{"compound": "PtRhNiAl3", "space_group": "P4mm", "system": "-1.2% uniaxial strain along [110]", "method": "HSE06", "calculated E_g [eV]": 0.00}
{"compound": "Sr3In2O4Te2", "space_group": "R-3m", "method": "HSE06+D3(BJ)", "calculated E_g [eV]": 0.00}
{"compound": "PtS", "space_group": "P42/mmc", "system": "biaxial ε_∥ = +0.75%, (001) plane", "experiment": "unstrained PtS (P42/mmc): optical gap = 0.8 eV (300 K, direct)", "method": "HSE06@PBE", "calculated E_g [eV]": 1.59}
{"compound": "C2Cl4N3P", "space_group": "Cmcm", "system": "at a pressure of 4 GPa", "method": "HSE06+D3(BJ)", "calculated E_g [eV]": 4.54}
{"compound": "TiV3Co4Si4", "space_group": "Pm", "method": "r2SCAN", "calculated E_g [eV]": 0.00}
{"compound": "LaMoO4", "space_group": "I41/amd", "system": "lattice parameters set to GdMoO4 values", "method": "PBEsol+DMFT", "calculated E_g [eV]": 0.00}
{"compound": "RbMoO3Cl", "space_group": "P21/m", "method": "HSE06", "calculated E_g [eV]": 0.74}
{"compound": "ordered InP0.4As0.6", "space_group": "I-4m2", "experiment": "InP0.4As0.6 (alloy, F-43m): band gap = 0.79 eV (film, 77 K, photoluminescence)", "method": "B3PW91", "calculated E_g [eV]": 0.81}
{"compound": "ordered Sn0.25Si0.75O2", "space_group": "P2/m", "method": "r2SCAN", "calculated E_g [eV]": 3.91}
{"compound": "Hf4Pd3Au", "space_group": "Pm", "method": "PBEsol", "calculated E_g [eV]": 0.00}
{"compound": "La3RhCd3Sn2", "space_group": "P-62m", "system": "lattice parameters set to La3RhIn3Sn2 values", "method": "BLYP", "calculated E_g [eV]": 0.00}
{"compound": "Zn2SnGeAsSb3", "space_group": "P1", "system": "at a pressure of 1 GPa", "method": "PBEsol", "calculated E_g [eV]": 0.00}
{"compound": "Ca6SnSiO2", "space_group": "P4/mmm", "system": "biaxial ε_∥ = -2.4%, (110) plane", "method": "HSE06", "calculated E_g [eV]": 0.17}
{"compound": "AgAlS2", "space_group": "P3m1", "experiment": "AgAlS2 (chalcopyrite, I-42d): band gap = 3.13 eV", "method": "AM05", "calculated E_g [eV]": 1.84}
{"compound": "Hf5S2Se6Te2", "space_group": "P3m1", "system": "biaxial ε_∥ = -1.2%, (0001) plane", "method": "HSE06+D3(BJ)", "calculated E_g [eV]": 0.00}
{"compound": "C6H4F8N2O6", "space_group": "P-1", "system": "uniaxially strained by -1.5% along [100]", "method": "HSE06+D3", "calculated E_g [eV]": 6.37}